Crystal & Space group & Functional & Volume [Å³ per atom] & measured \\
\hline
ordered CaSe$_{0.5}$S$_{0.5}$ & R$\bar{3}$m & HSE06 & 24.6 & - \\
LiUSiO$_{5}$ & Pnma & r2SCAN & 13.8 & - \\
Ca2AcAsO6 & R3 & PBEsol & 12.8 & - \\
Na2CuAlAs2 & Pmc21 & HSE06 & 21.9 & - \\
Ca$_{2}$Cd$_{3}$ & P4/mbm & PBE & 28.4 & - \\
Mg2PCl & Pmc21 & r2SCAN & 24.5 & - \\
Mg$_{5}$CuHg$_{3}$ & P$\bar{6}$2m & r2SCAN & 19.6 & - \\
cesium auride oxide (Cs$_{3}$AuO) & P6$_{3}$/mmc & r2SCAN+rVV10 & 35.6 & volume = 37.49 Å³/atom (diffraction) \\
Na$_{2}$MgP & P4/nmm & r2SCAN & 25.2 & - \\
BiMgTe$_{2}$I & C2/m & r2SCAN & 34.1 & - \\
IrIn3 & Pnma & r2SCAN & 20.9 & - \\
ZnIn$_{3}$ & R$\bar{3}$m & r2SCAN & 23.8 & - \\